Computed values

Q: What does optB86b-vdW give for a neutral Ni self-interstitial (Ni_i) in NiCo2Te4 (No. 141) (simulation box of 28 atoms)?
A: The density of electronic states g(E) within roughly 0.4 eV on either side of the Fermi level is 0.448 states/eV per atom.

Task: estimate the HSE06 hybrid DFT result for a neutral Cu antisite on the Sn site (CuSn) in Pd2CuSn (No. 123) (32-atom simulation cell, with respect to the elemental phases) (remark: doubtful: it includes the strain energy of another functional's geometry).
Answer: formation energy 0.6 eV

Q: What does r2SCAN meta-GGA give for V3Mo3Si2 (No. 155)?
A: The mean atomic volume is 14 Å^3/atom.

Q: What does SevenNet-0+D3(BJ) (machine-learned potential) give for Ba2Si3O8 (P21/c)?
A: The mean atomic volume is 16 Å^3/atom.
As measured, it has a volume of 15.64 Å³/atom (diffraction).